Calculated properties

Compound  Space group  System  Theory  Remark  Result  experiment
CdHgSTe  P4/mmm  -  PBE  doubtful  mean Fermi velocity 7.250 10⁵ m/s  -
MnFe7  Cmmm  +0.5% biaxial strain parallel to (010)  LDA (VWN)  -  density of states within about 0.2 eV of the Fermi level 1.082 states/eV per atom; spin polarisation near the Fermi level 42.04 %; largest spin moment on one atom 2.139 μB  -
ordered AlSe0.75S0.25  -  sheet  r2SCAN  doubtful  hole mass (harmonic mean over directions) 2.710 m_e  -
Au2WS4  P-42m  uniaxially strained by +1.5% along [110]  PBE+D3(BJ)  doubtful  static dielectric constant 7.7  -
SnTe  -  sheet  LDA  -  electron affinity 3.61 eV  -
Ru  Fm-3m  -  LDA  -  bulk modulus 356 GPa  Ru (hcp, P63/mmc): bulk modulus = 320.8 GPa
Na2Cu2MoO6  C2  -  r²SCAN+rVV10  doubtful  mean electron effective mass 4.44 m_e  -
Re2Zn  I4/mmm  -  PBE  without LO-TO splitting  highest zone-center phonon frequency 222 cm-1  -
NbW2MoS8  Pmm2  +2% biaxial strain parallel to (010)  r²SCAN+D3(BJ)  -  calculated band gap 0.00 eV  -
1T-TiTe2  P-3m1  -  r²SCAN+rVV10  -  volume 27.4 Å³/atom  volume = 26.76 Å³/atom (diffraction)
Hf2TiMoO8  P2  -  PBEsol  -  net magnetic moment 0.17 μB/atom  -
CaZrNi10  P6/mmm  -  PBE  -  density of states within about 0.4 eV of the Fermi level 1.143 states/eV per atom; spin polarisation near the Fermi level -29.81 %; largest spin moment on one atom 0.352 μB  -
TiPtS2Se2  P2/m  -  PBE+D3(BJ)  -  volume 19.7 Å³/atom  -
NbSe2  -  sheet  PBE  -  density of states within about 0.2 eV of the Fermi level 0.913 states/eV per atom  -
CdI2-type SnSe2  -  -  HSE06  -  calculated band gap 0.97 eV  band gap = 1.02 eV
FeGa2Te4  P-42m  +3% biaxial strain parallel to (001)  SevenNet-0 (machine-learned potential)  not the ground state  energy relative to the unstrained cell 5.845 meV/atom; mean in-plane stress, positive in tension 0.949 GPa  -
LaTi2BiO6  R32  +0.8% biaxial strain in the (0001) plane  r2SCAN  -  volume 12.3 Å³/atom  -
Ge2SbAlS5  P3m1  -  HSEsol  -  calculated band gap 0.65 eV  -
NbRuCoAl  P4mm  uniaxially strained by +2% along [001]  r2SCAN  -  lowest optical phonon at the zone centre (negative if imaginary) 157.0 cm⁻¹  -
TaNbV2O10  Pm  -  PBEsol  -  lattice constant a 6.846 Å; lattice constant b 3.637 Å; lattice constant c 7.536 Å; density 5.108 g/cm³; mean distance to the nearest neighbour 1.806 Å; β of the conventional cell 111.9 °  -
GaAl4BN6  Cm  -  PBE+D3  doubtful: it includes the strain energy of another functional's geometry  formation energy -1.14 eV/atom  -
Ba2SrTi3O9  Amm2  uniaxially strained by -0.75% along [100]  r2SCAN  -  lattice constant a 3.926 Å; lattice constant b 16.97 Å; lattice constant c 5.681 Å; density 5.703 g/cm³; mean distance to the nearest neighbour 2.070 Å; shortest distance from Sr to its first shell of neighbours 2.699 Å  -
ordered Hg0.25Zn0.75Se  P3m1  -  PET-OMat-S+D3(BJ) (machine-learned potential)  -  lowest optical phonon at the zone centre (negative if imaginary) 24.55 cm⁻¹  -
NiPS3  C2/m  +3% uniaxial strain along [100]  PBE+D3(BJ)  not the ground state  longest distance from S to its first shell of neighbours 2.066 Å; mean transverse strain -0.693 %  -